compound & space group & system & theory & volume [Å³/atom] & lab value \\
\hline
O$_4$SiTi & P2/c & under 8 GPa & SevenNet-l3i5 (machine-learned potential) & 9.7 & - \\
O$_6$Pb$_2$SnTi & Fm-3m & +2% uniaxial deformation along [001] & CHGNet 0.3.0 (machine-learned potential) & 13.4 & - \\
Ti3Nb3C4 & P-3m1 & at 10 GPa & GGA-PBEsol & 11.9 & - \\
B2 AuZn & Pm-3m & - & GGA-PBE & 16.1 & volume = 16.23 Å³/atom (diffraction) \\
AgSb$_3$Sn & Cm & - & PET-OMat-S (machine-learned potential) & 25.8 & - \\
C$_5$Mo$_2$Si$_2$Ti & R3m & - & GGA-PBE & 11.9 & - \\
O$_{13}$Ta$_6$ & C2/m & - & GGA-PBEsol & 13.2 & - \\
orthorhombic GeNi & - & +1.6% uniaxial deformation along [100] & CHGNet 0.3.0 (machine-learned potential) & 13.7 & unstrained GeNi (Pnma): volume = 13.40 Å³/atom (diffraction) \\
CdIMnP & Cm & ε$_{biax}$ = -1% in the (001) plane & GGA-PBEsol & 23.4 & - \\
AgCo$_2$Pd & P2/m & -0.5% uniaxial deformation along [001] & EAM (force field) & 13.7 & - \\
Al$_6$BaHfNi$_4$ & P6/mmm & ε$_{biax}$ = +2.4% in the (0001) plane & GGA-PBEsol & 16.4 & - \\
CdCu$_2$O$_4$Sn & C2/m & ε$_{biax}$ = +0.75% in the (001) plane & GGA-PBE & 14.6 & - \\
Al$_7$CoTi$_4$ & Imm2 & - & EAM (force field) & 16.5 & - \\
Co$_3$Fe & Pm-3m & - & GGA-PBE & 11.1 & - \\
CdSeTeZn & P3m1 & +0.8% uniaxial deformation along [11-20] & GGA-PBEsol & 28.2 & - \\
AlAsInP & Pmm2 & - & GGA-PBE & 24.8 & - \\